[PBEsol] ZnCdRh4O8 (space group F-43m): volume per atom = 12 Å³ per atom
[vdW-DF2] GeSb2Te4 (space group R3m): volume per atom = 38 Å³ per atom
[PBE+D4] natrite (Na2CO3): volume per atom = 12 Å³ per atom; vs experimental value: volume = 11.56 Å³/atom (295 K, diffraction)
[PBEsol] 1T-PtTe2: volume per atom = 24 Å³ per atom; vs experimental value: volume = 24.43 Å³/atom (diffraction)
[PBEsol] ordered In0.5Ga0.5AlO3 (space group R3): volume per atom = 10 Å³ per atom
[PET-OMAD-S (machine-learned potential)] SnGe2 (space group C2/m): volume per atom = 27 Å³ per atom
[PBEsol] NiFeB2 (space group P2_1/m): volume per atom = 8 Å³ per atom
[SevenNet-l3i5 (machine-learned potential)] ordered Ge0.5Si0.5O2 (space group I4_1md): volume per atom = 9 Å³ per atom
[r²SCAN] InAl2Sc3N6 (space group Cm): volume per atom = 11 Å³ per atom
[MACE-MPA-0+D3(BJ) (machine-learned potential)] HfZnO3 (space group R3c): volume per atom = 12 Å³ per atom
[PBE] Hg3Se2Te (space group Imm2): volume per atom = 33 Å³ per atom
[MACE-MPA-0 (machine-learned potential)] CaBi2 (space group Cmcm): volume per atom = 32 Å³ per atom; vs experimental value: volume = 30.82 Å³/atom (diffraction)